Q: What does revPBE give for Al1 N1 (No. 216)?
A: The G_VRH is 116.7 GPa, the E_Hill is 289.9 GPa, the elastic stiffness c11 is 274.3 GPa, the elastic stiffness c12 is 144.2 GPa, the elastic stiffness c44 is 172.4 GPa and the Poisson's ratio ν_H in the Hill approximation is 0.242.
In experiments on Al1 N1 (P63mc), the shear modulus is 127 GPa (ceramic), the Young's modulus is 310 GPa (ceramic, 99.8% pure) and the Poisson's ratio is 0.24 (ceramic, 298 K, hot-pressed).

Task: estimate the EAM (force field) result for Fe2CoPd (P4/mmm).
Answer: G_VRH 39.50 GPa, E_Hill 109.4 GPa, elastic stiffness c11 224.1 GPa, elastic stiffness c12 126.7 GPa, elastic stiffness c13 158.8 GPa and elastic stiffness c33 153.8 GPa

Task: estimate the LDA result for As1 In4 P2 Sb1 (No. 25) (remark: doubtful).
Answer: G_VRH 28.22 GPa, E_Hill 73.23 GPa, Poisson's ratio ν_H in the Hill approximation 0.298, calculated Vickers hardness (empirical relation) 4.261 GPa, v_L (polycrystal) 4.263 km/s and transverse elastic wave velocity in the polycrystal 2.288 km/s

Q: What does r2SCAN give for ordered YbSe₀.₂₅S₀.₇₅ (No. 221)?
A: The G_VRH is 51.94 GPa, the E_Hill is 122.6 GPa, the highest Γ-point phonon frequency of the simulation cell is 251.7 cm-1, the ΔE_mix vs. Fm-3m YbSe and Fm-3m YbS is 16.99 meV atom⁻¹, the Poisson's ratio ν_H in the Hill approximation is 0.180 and the v_L (polycrystal) is 4.061 km/s.

Task: estimate the MACE-MPA-0 (machine-learned potential) result for Al1 B5 O1 (No. 12).
Answer: G_VRH 82.95 GPa, E_Hill 216.7 GPa, highest Γ-point phonon frequency of the simulation cell 1051 cm-1, ΔE_mix vs. R-3m B₆O and R-3m Al₆O 175.5 meV atom⁻¹, Poisson's ratio ν_H in the Hill approximation 0.306 and v_L (polycrystal) 10.52 km/s

Task: estimate the PET-OMat-S (machine-learned potential) result for In4PSb2As (Pm).
Answer: G_VRH 23.27 GPa, E_Hill 59.28 GPa, highest Γ-point phonon frequency of the simulation cell 279.1 cm-1, ΔE_mix vs. Pmm2 In₄PSb₃ and Pmm2 In₄PAs₃ 3.672 meV atom⁻¹, Poisson's ratio ν_H in the Hill approximation 0.274 and calculated Vickers hardness (empirical relation) 3.513 GPa

Task: estimate the PBEsol result for cubic perovskite SrSnO₃.
Answer: G_VRH 94.41 GPa, E_Hill 235.8 GPa, elastic stiffness c11 306.9 GPa, elastic stiffness c12 81.54 GPa, elastic stiffness c44 83.88 GPa and Poisson's ratio ν_H in the Hill approximation 0.249

Q: What does PET-OMat-S (machine-learned potential) give for Cu1 Ir1 Ni1 Ru1 (No. 25)?
A: The G_VRH is 110.2 GPa, the E_Hill is 285.2 GPa, the Poisson's ratio ν_H in the Hill approximation is 0.293, the v_L (polycrystal) is 5.311 km/s, the transverse elastic wave velocity in the polycrystal is 2.872 km/s and the Debye temperature derived from elastic moduli is 406.8 K.

Task: estimate the SevenNet-0 (machine-learned potential) result for Cd3Mg2ZnS4Se2 (P3m1).
Answer: G_VRH 15.26 GPa, E_Hill 41.61 GPa, elastic stiffness c11 73.28 GPa, elastic stiffness c12 42.00 GPa, elastic stiffness c13 34.78 GPa and elastic stiffness c33 86.49 GPa

Task: estimate the MACE-MPA-0+D3(BJ) (machine-learned potential) result for ordered GaTe₀.₂₅Se₀.₇₅ (No. 156).
Answer: G_VRH 19.43 GPa, E_Hill 48.99 GPa, elastic stiffness c11 77.25 GPa, elastic stiffness c12 22.80 GPa, elastic stiffness c13 16.12 GPa and elastic stiffness c33 50.67 GPa

Task: estimate the PET-OMat-S (machine-learned potential) result for Hf1 O8 Ti1 V2 (No. 1).
Answer: G_VRH 96.26 GPa, E_Hill 246.5 GPa, highest Γ-point phonon frequency of the simulation cell 756.9 cm-1, ΔE_mix vs. Pc TiVO₄ and Pc HfVO₄ -1.236 meV atom⁻¹, Poisson's ratio ν_H in the Hill approximation 0.281 and v_L (polycrystal) 7.440 km/s

Q: What does PET-OMat-S (machine-learned potential) give for C4 N2 Nb3 Ta3 (No. 5)?
A: The G_VRH is 144.6 GPa, the E_Hill is 369.1 GPa, the highest Γ-point phonon frequency of the simulation cell is 750.9 cm-1, the ΔE_mix vs. C2 TaNbN₂ and C2 TaNbC₂ is -27.53 meV atom⁻¹, the Poisson's ratio ν_H in the Hill approximation is 0.276 and the v_L (polycrystal) is 6.740 km/s.

Task: estimate the EAM (force field) result for face-centered cubic Al.
Answer: G_VRH 29.43 GPa, E_Hill 78.43 GPa, elastic stiffness c11 112.7 GPa, elastic stiffness c12 60.75 GPa, elastic stiffness c44 32.00 GPa and Poisson's ratio ν_H in the Hill approximation 0.333
When Al (Fm-3m) is measured, the shear modulus is 26.1 GPa, the Young's modulus is 70.3 GPa (99% purity), the C11 is 107.3 GPa (fcc, single crystal, 298 K), the C12 is 60.41 GPa (single crystal, 298 K), the C44 is 28 GPa (fcc, single crystal, 300 K, literature measurements) and the Poisson's ratio is 0.34.

Task: estimate the Stillinger-Weber (force field) result for Cd6 S2 Se3 Te1 (No. 8).
Answer: G_VRH 31.61 GPa, E_Hill 79.32 GPa, highest Γ-point phonon frequency of the simulation cell 354.9 cm-1 and ΔE_mix vs. R3m Cd₂SeTe and R3m Cd₂SeS 1.508 meV atom⁻¹

Task: estimate the r2SCAN result for Ge3 La3 Sc1 (No. 187).
Answer: G_VRH 29.12 GPa, E_Hill 74.98 GPa, elastic stiffness c11 104.1 GPa, elastic stiffness c12 54.94 GPa, elastic stiffness c13 40.65 GPa and elastic stiffness c33 67.74 GPa

Q: What does PBE give for Lu1 N2 Y1 (No. 123)?
A: The G_VRH is 131.8 GPa, the E_Hill is 313.6 GPa, the ΔE_mix vs. Fm-3m YN and Fm-3m LuN is 20.71 meV atom⁻¹, the Poisson's ratio ν_H in the Hill approximation is 0.189, the v_L (polycrystal) is 6.311 km/s and the transverse elastic wave velocity in the polycrystal is 3.907 km/s.

Task: estimate the rev-vdW-DF2 result for In2TeSe (P63mc).
Answer: G_VRH 12.14 GPa, E_Hill 30.97 GPa, elastic stiffness c11 52.48 GPa, elastic stiffness c12 16.53 GPa, elastic stiffness c13 11.00 GPa and elastic stiffness c33 32.23 GPa

Q: What does PET-OMAD-S (machine-learned potential) give for Al1 Ga1 In3 Sb5 (No. 6)?
A: The G_VRH is 22.98 GPa, the E_Hill is 59.10 GPa, the highest Γ-point phonon frequency of the simulation cell is 309.2 cm-1, the ΔE_mix vs. Cm Ga₄AlSb₅ and Cm In₄AlSb₅ is 5.623 meV atom⁻¹, the Poisson's ratio ν_H in the Hill approximation is 0.286 and the calculated Vickers hardness (empirical relation) is 3.470 GPa.

Task: estimate the EAM (force field) result for fcc Cu.
Answer: G_VRH 48.58 GPa, E_Hill 130.5 GPa, elastic stiffness c11 170.4 GPa, elastic stiffness c12 123.1 GPa, elastic stiffness c44 78.28 GPa and Poisson's ratio ν_H in the Hill approximation 0.343
In the lab, it shows a shear modulus of 45 GPa (fcc), a Young's modulus of 120 GPa (293 K, soft), a C11 of 168 GPa (fcc, single crystal), a C12 of 121 GPa (single crystal, 300 K), a C44 of 75.5 GPa (fcc, single crystal, 298 K) and a Poisson's ratio of 0.34 (fcc, 298 K).

Task: estimate the PBEsol result for ordered In₀.₂₅Ga₀.₇₅Sb (No. 215) (remark: doubtful: the k-mesh, or the interpolation on it, may be too coarse).
Answer: G_VRH 16.74 GPa, E_Hill 45.09 GPa, Poisson's ratio ν_H in the Hill approximation 0.347, calculated Vickers hardness (empirical relation) 2.528 GPa, v_L (polycrystal) 3.569 km/s and transverse elastic wave velocity in the polycrystal 1.729 km/s

Q: What does PET-OMat-S+D3(BJ) (machine-learned potential) give for Mg4 Se3 Te5 Zn4 (No. 6)?
A: The G_VRH is 14.41 GPa, the E_Hill is 39.10 GPa, the highest Γ-point phonon frequency of the simulation cell is 317.4 cm-1 and the ΔE_mix vs. P3m1 MgZnSe₂ and P3m1 MgZnTe₂ is 30.47 meV atom⁻¹.

Q: What does MACE-MPA-0+D3(BJ) (machine-learned potential) give for Ga1 O3 Sc1 (No. 12)?
A: The G_VRH is 68.24 GPa and the E_Hill is 178.4 GPa.

Q: What does PET-OMat-S+D3(BJ) (machine-learned potential) give for Al3 As3 Ga2 P2 (No. 44)?
A: The G_VRH is 42.82 GPa, the E_Hill is 108.1 GPa, the Poisson's ratio ν_H in the Hill approximation is 0.263, the calculated Vickers hardness (empirical relation) is 6.466 GPa, the v_L (polycrystal) is 5.861 km/s and the transverse elastic wave velocity in the polycrystal is 3.325 km/s.

Task: estimate the SevenNet-0 (machine-learned potential) result for Cs2Pb2I3ClBr2 (Fmmm).
Answer: G_VRH 6.02 GPa, E_Hill 16.33 GPa and highest Γ-point phonon frequency of the simulation cell 169.5 cm-1

Task: estimate the PBE result for ordered In₀.₆Ga₀.₄As (No. 8) (remark: doubtful).
Answer: G_VRH 29.58 GPa, E_Hill 74.69 GPa, Poisson's ratio ν_H in the Hill approximation 0.263, calculated Vickers hardness (empirical relation) 4.466 GPa, v_L (polycrystal) 4.184 km/s and transverse elastic wave velocity in the polycrystal 2.374 km/s

Task: estimate the MACE-MPA-0 (machine-learned potential) result for Cd1 Mg1 O4 Zn2 (No. 156).
Answer: G_VRH 32.41 GPa, E_Hill 88.55 GPa, elastic stiffness c11 152.6 GPa, elastic stiffness c12 85.05 GPa, elastic stiffness c13 84.13 GPa and elastic stiffness c33 182.0 GPa

Task: estimate the PBEsol result for Ca1 S4 Sn3 (No. 221).
Answer: G_VRH 32.06 GPa, E_Hill 81.96 GPa, elastic stiffness c11 149.1 GPa, elastic stiffness c12 17.82 GPa, elastic stiffness c44 18.96 GPa and highest Γ-point phonon frequency of the simulation cell 218.2 cm-1

Q: What does PET-OMat-S (machine-learned potential) give for As2 Mg1 O6 (No. 12)?
A: The G_VRH is 33.33 GPa, the E_Hill is 83.15 GPa, the highest Γ-point phonon frequency of the simulation cell is 927.2 cm-1, the Poisson's ratio ν_H in the Hill approximation is 0.247, the v_L (polycrystal) is 5.110 km/s and the transverse elastic wave velocity in the polycrystal is 2.961 km/s.

Task: estimate the PET-OMat-S (machine-learned potential) result for Ga1 In1 N3 Sc1 (No. 156).
Answer: G_VRH 83.61 GPa, E_Hill 217.0 GPa, elastic stiffness c11 326.8 GPa, elastic stiffness c12 134.9 GPa, elastic stiffness c13 85.14 GPa and elastic stiffness c33 345.8 GPa

Task: estimate the PBE result for Li4BrCl3 (Pm-3m).
Answer: G_VRH 19.40 GPa, E_Hill 48.28 GPa, ΔE_mix vs. Fm-3m LiCl and Fm-3m LiBr 11.67 meV atom⁻¹, Poisson's ratio ν_H in the Hill approximation 0.244, v_L (polycrystal) 4.823 km/s and transverse elastic wave velocity in the polycrystal 2.806 km/s

Task: estimate the MACE-MPA-0 (machine-learned potential) result for Ag3 Se2 Tl1 (No. 12).
Answer: G_VRH 8.70 GPa, E_Hill 23.88 GPa, highest Γ-point phonon frequency of the simulation cell 160.5 cm-1, Poisson's ratio ν_H in the Hill approximation 0.373, v_L (polycrystal) 2.371 km/s and transverse elastic wave velocity in the polycrystal 1.068 km/s

Task: estimate the PET-OMAD-S (machine-learned potential) result for ordered SnAs₀.₇₅P₀.₂₅ (No. 221).
Answer: G_VRH 33.18 GPa, E_Hill 86.51 GPa, highest Γ-point phonon frequency of the simulation cell 164.5 cm-1, ΔE_mix vs. Fm-3m SnP and Fm-3m SnAs 8.206 meV atom⁻¹, Poisson's ratio ν_H in the Hill approximation 0.304 and v_L (polycrystal) 4.199 km/s